yttrium nickel borocarbide [I4/mmm, No. 139] by DFT-PBEsol → density of electronic states g(E) within roughly 0.2 eV on either side of the Fermi level 0.478 states/eV per atom, intraband plasma frequency ω_p (isotropic average) 4.590 eV, in-plane Drude plasma frequency 4.773 eV, c-axis Drude plasma frequency 4.199 eV, ⟨ρλ⟩ (orientational average) 10.03 10⁻¹⁶ Ω m², ab-plane ρ × λ 9.248 10⁻¹⁶ Ω m²; vs lab value: plasma energy = 4.25 eV (reflectance and EELS), plasma energy = 4.25 eV (by reflectance and electron energy loss)